DFT results

According to SevenNet-l3i5 (machine-learned potential), InFeF₆ (space group P1̄) has a Voigt–Reuss–Hill shear modulus of 22.14 GPa, a VRH Young's modulus of 45.01 GPa, a Poisson's ratio (Hill) of 0.016, a vL (polycrystal) of 3.405 km s⁻¹, a transverse wave speed cT in a polycrystalline solid of 2.387 km s⁻¹ and a Debye temperature (elastic) of 311.4 K.

According to r2SCAN, wurtzite cadmium monoxide has a minimum optical phonon frequency ω_min at the Γ point (imaginary modes negative) of 58.75 cm^-1.

According to OFR2, SrRu₂Ga₃ (space group P6/mmm) has a V/N of 18.0 Å3/atom.

According to HSE06, Ga₂AlB₃N₂Sb₄ (space group Cm) (lattice fixed to that of Ga₂AlB₃N₂As₄) has a calculated bandgap energy of 0.00 eV.

According to vdW-DF3-opt1, AgCd2GaSe4 (space group I-42m) has a formation energy per atom of -0.47 eV/atom.

According to AM05, IrNi₇ (space group Fm3̄m) has a total magnetic moment per atom of 0.49 μB per atom.

According to r2SCAN, Cu2In2SeSTe2 (space group C2) has a theoretical density of 5.675 g cm⁻³, an avg. NN distance rNN of 2.453 Å, a lattice parameter a of 13.31 Å, a b-axis lattice constant of 5.942 Å, a c lattice constant of 5.981 Å and a lattice angle β of the conventional cell of 116.6 °.

According to TM, AgRhSe₂ (space group R3̄m) has an average DOS within approximately ±0.2 eV of the Fermi level of 0.238 states/eV per atom and a mean Fermi velocity ⟨vF⟩ of 2.824 10⁵ m/s.

At the r2SCAN level, Zr₂TaSiC₄ (space group P3m1) ((112̄0)-plane biaxial strain: +1.5%) shows an out-of-plane strain normal to (112̄0) of -1.188 %.

At the PBEsol level, ordered In₀.₅Al₀.₅S (space group P1̄) shows a direction-averaged hole mass mh (harmonic mean) of 0.502 mₑ, a Voigt–Reuss–Hill shear modulus of 11.49 GPa, a VRH Young's modulus of 29.67 GPa, a Poisson's ratio (Hill) of 0.291 and a vL (polycrystal) of 3.256 km s⁻¹.

At the PBEsol level, Cd₃SnSe₂Te₂ (space group Fmm2) shows a K0 of 50 GPa.

At the HSE06+D3(BJ) level, Tl₂Ga₂S₃Te (space group P3m1) (under an applied pressure of 0.5 GPa) shows a V/N of 25.1 Å3/atom.

According to HSE06, MgPb₂SnTe₄ (space group P2/m) has a formation energy per atom of -0.53 eV/atom.

According to PBEsol, Al₅C₃N (space group P6₃mc) ((101̄0)-plane biaxial strain: -1.5%) (remark: without LO-TO splitting) has a highest phonon wavenumber at q = 0 (without LO–TO splitting) of 898 cm^-1. Measurements on unstrained Al5C3N (P63mc) find a highest zone-centre phonon of 855 cm⁻¹ (powder, Raman backscattering).

At the r2SCAN level, CsKGaInCl₆ (space group R3) shows a V/N of 30.2 Å3/atom.

At the HSE06 level, CoPt3Ni4 (space group P4/mmm) (remark: doubtful: it relaxed to a cell whose proportions differ from the given one's by over 8%) shows an average DOS within approximately ±0.2 eV of the Fermi level of 0.384 states/eV per atom, a spin polarization ratio near the Fermi energy of -46.33 % and a maximum local spin moment of 2.105 μB.

According to PBEsol, Cd2TaAlB8 (space group P6/mmm) has a V/N of 10.0 Å3/atom.

According to r2SCAN, MgLa₂SiO₆ (space group R3̄) has an orientationally averaged electronic relative permittivity εr,∞ of 4.363, a direction-averaged n(0) of 2.089 and an optical birefringence (extraordinary minus ordinary) of -0.017.

At the SCAN level, ScPtPd₂ (space group P4/mmm) shows a formation energy per atom of -1.02 eV/atom.

At the SCAN level, NbPtGa (space group F4̄3m) shows a V/N of 17.8 Å3/atom.

At the HSE06 level, Zr₂VAl₃ (space group R3̄m) (uniaxial strain ∥ [0001]: -1.2%) (remark: doubtful) shows a strain-induced change in total energy of 1.721 meV/atom and a uniaxial stress (tension positive) of -2.693 GPa.

At the r2SCAN level, SrBi₂SnO₆ (space group R3) shows an orientationally averaged electronic relative permittivity εr,∞ of 5.075, a direction-averaged n(0) of 2.253 and an optical birefringence (extraordinary minus ordinary) of -0.070.

At the PBEsol level, RuCuGaAl (space group F4̄3m) shows a formation energy per atom of -0.28 eV/atom.

According to AM05, ordered AlSb₀.₆₂₅As₀.₃₇₅ (space group R3) has a formation energy per atom of -0.07 eV/atom.

According to PBEsol, Ti₂Ta₅Hf (space group I4/mmm) has a minimum optical phonon frequency ω_min at the Γ point (imaginary modes negative) of -36.27 cm^-1.

According to HSE06, carborundum (space group P3m1) (uniaxial strain ∥ [112̄0]: -3%) has an average strain perpendicular to the loading direction of 0.425 %.

At the r2SCAN level, CaMgO2 (space group P3121) shows a minimum optical phonon frequency ω_min at the Γ point (imaginary modes negative) of 47.08 cm^-1, an orientationally averaged electronic relative permittivity εr,∞ of 3.099, a direction-averaged n(0) of 1.760 and an optical birefringence (extraordinary minus ordinary) of 0.007.

At the GFN1-xTB (tight binding) level, SnGe2 (space group Imm2) (remark: without LO-TO splitting) shows a highest phonon wavenumber at q = 0 (without LO–TO splitting) of 249 cm^-1.

According to PBEsol, GaAl₂PAs₂ (space group I4̄m2) (uniaxial strain ∥ [001]: -1%) has a V/N of 21.9 Å3/atom.

At the PBEsol level, Sc₂AsSe (space group P4/mmm) shows a V/N of 19.7 Å3/atom.

According to HSE06, Al₃NPAs (space group Imm2) (uniaxial strain ∥ [010]: -1%) has a calculated bandgap energy of 1.08 eV.

At the r2SCAN+D3(BJ) level, Nb₂TiSnS₈ (space group P1̄) (remark: without LO-TO splitting) shows a highest phonon wavenumber at q = 0 (without LO–TO splitting) of 344 cm^-1.